Calculated properties

At the DFT-r2SCAN level, lead titanium sulfide (PbTiS$_2$) (R$\bar{3}$m) shows a V/N of 22.4 Å^3/atom. According to DFT-r2SCAN, Heusler Co2HfSn (Fm-3m) has a V/N of 15.0 Å^3/atom. Experimentally, it has a volume of 15.03 Å³/atom (diffraction). According to r²SCAN+rVV10, NiVTe2 (Pmna) has a V/N of 21.9 Å^3/atom. According to r²SCAN+rVV10, As$_3$SbTe$_6$ (P2$_1$/m) has a V/N of 31.4 Å^3/atom. According to DFT-r2SCAN, L12 Pd$_3$Yb has a V/N of 16.9 Å^3/atom. As measured, it has a volume of 16.44 Å³/atom (diffraction). At the r²SCAN+U level, AlVO3 (R-3) shows a V/N of 9.3 Å^3/atom. According to r²SCAN+U, MnO6Ti2Zn (R3) has a V/N of 10.6 Å^3/atom. According to r²SCAN+U, Fe2Sc4O9 (P-3c1) has a V/N of 11.2 Å^3/atom. According to r²SCAN+rVV10, Cu$_2$SSiTe$_3$Zn (Cm) has a V/N of 23.8 Å^3/atom. According to revTPSS, iron aluminum silicide (Fe$_5$Al$_4$Si) (R$\bar{3}$m) has a V/N of 11.2 Å^3/atom. According to DFT-r2SCAN, yttrium zinc sulfide (Y$_4$ZnS$_3$) (R$\bar{3}$m) has a V/N of 22.1 Å^3/atom. According to r²SCAN+U, LiCaCrF6 (P-31c) has a V/N of 12.2 Å^3/atom. According to DFT-r2SCAN, NdCuO2 (R-3m) has a V/N of 17.2 Å^3/atom. In the lab, NdCuO2 (R-3m) shows a volume of 16.99 Å³/atom (diffraction). At the DFT-r2SCAN level, Ge$_5$Te$_6$ (P$\bar{3}$1c) shows a V/N of 31.3 Å^3/atom. At the DFT-r2SCAN level, TbNi2Ir3 (P6/mmm) shows a V/N of 15.6 Å^3/atom. At the DFT-r2SCAN level, scandium zirconium oxide (Sc$_3$ZrO) (R3m) shows a V/N of 18.9 Å^3/atom.